| crystal | symmetry | case | lab value | method | remark | result |
|---|---|---|---|---|---|---|
| ZrO2 | P42/nmc | - | - | r²SCAN | - | CBM effective mass 0.83 m0 |
| monoclinic ordered In0.25Ga0.75P0.25As0.75 | Pm | -2.25% [010] uniaxial strain | - | PBE0@PBE | - | calculated energy band gap 1.55 eV |
| FeTaS2Te2 | P-6m2 | - | - | rev-vdW-DF2 | - | mass density 7.381 g/cm³; average nearest-neighbor distance 2.561 Å; lattice parameter a 3.401 Å; c-axis lattice parameter 12.49 Å; mean bond length between the Ta site and its 6 nearest neighbours 2.792 Å |
| Ti | Fm-3m | - | Ti (P63/mmc): volume 17.64 Å³/atom (diffraction) | EAM (force field) | - | volume per atom 17.9 Å^3/atom |
| monoclinic GaAl2Sb3 | Cc | - | - | GGA-PBE | - | energy relative to the ordered Imm2 structure -0.026 meV/atom |
| wurtzite LiBr | - | - | LiBr (Fm-3m): longitudinal speed of sound 3.62 km/s (at 298 K); LiBr (NaCl structure, Fm-3m): Young's modulus 37.67 GPa (polycrystal, 298 K, Voigt-Reuss-Hill average of single-crystal constants, from single-crystal elastic constants); LiBr (rock salt, Fm-3m): shear modulus 14.7 GPa (300 K, Hill average of single-crystal elastic constants, ultrasonic pulse), Poisson's ratio 0.253 (295 K, Hill average of single-crystal elastic constants, ultrasonic pulse) | GGA-PBEsol | - | Hill shear modulus 5.99 GPa; Hill-averaged Young's modulus 16.40 GPa; energy relative to the rock-salt phase 15.24 meV/atom; Poisson's ratio (Voigt–Reuss–Hill average) 0.370; longitudinal wave velocity of the polycrystalline aggregate 3.136 km s⁻¹ |
| trigonal TiO2 | P3121 | - | TiO2 (rutile, P42/mnm): formation enthalpy -945 kJ/mol (298 K) | GGA-PBEsol | - | ΔH_f -2.98 eV per atom |
| orthorhombic ZrWMo2S8 | Pmm2 | +1% [100] uniaxial strain | - | PBE+D3(BJ) | - | lattice parameter a 3.261 Å; lattice parameter b 11.97 Å; c-axis lattice parameter 5.620 Å; mass density 5.475 g/cm³; average nearest-neighbor distance 2.425 Å; distance from sulfur to the closest atom in its first coordination shell 2.409 Å |
| hexagonal ZnS | P63mc | ε_biax = +3% in the (0001) plane | unstrained ZnS (hexagonal, P63mc): density 3980 kg/m³ (298 K) | GGA-PBEsol | - | lattice parameter a 3.902 Å; c-axis lattice parameter 60.80 Å; mass density 4.037 g/cm³; average nearest-neighbor distance 2.329 Å; distance from sulfur to the closest atom in its first coordination shell 2.328 Å; longest S bond length in the first coordination shell 2.364 Å |
| orthorhombic ordered InTe0.5S0.5 | Fmmm | - | - | GGA-PBEsol | without LO-TO splitting | maximum zone-center phonon frequency (no LO-TO splitting) 299 cm^-1 |
| NbWO5 | Amm2 | +1.2% biaxial strain in the (001) plane | - | GGA-PBEsol | - | D(E) averaged from about 0.2 eV below to about 0.2 eV above E_F 0.442 states/eV per atom; total energy per atom referenced to zero strain 5.421 meV/atom; average in-plane stress (tensile positive) 5.767 GPa |
| orthorhombic GeSi2O6 | C222 | at 6 GPa | - | GGA-PBEsol | - | longest Ge bond length in the first coordination shell 1.719 Å; relative volume change -4.892 % |
| monoclinic MgSbF5 | P21/c | +1.6% (010) biaxial strain, out-of-plane dimension fixed | - | GGA-PBE | - | CBM effective mass 0.92 m0 |
| HgZn3Te4 | P3m1 | - | - | Stillinger-Weber (force field) | - | volume per atom 29.6 Å^3/atom |
| monoclinic YInGa4N6 | Cm | ε_biax = +1.2% in the (010) plane | - | HSE06@PBE | doubtful: the step to a band edge, which was taken from another method's bands, may not hold here | calculated energy band gap 2.40 eV |
| C54 TiSi2 | Fddd | +1% [010] uniaxial strain | unstrained TiSi2 (face-centred orthorhombic, Fddd): band gap 0 eV (a metal, no gap) | DFT-LDA | - | calculated energy band gap 0.00 eV |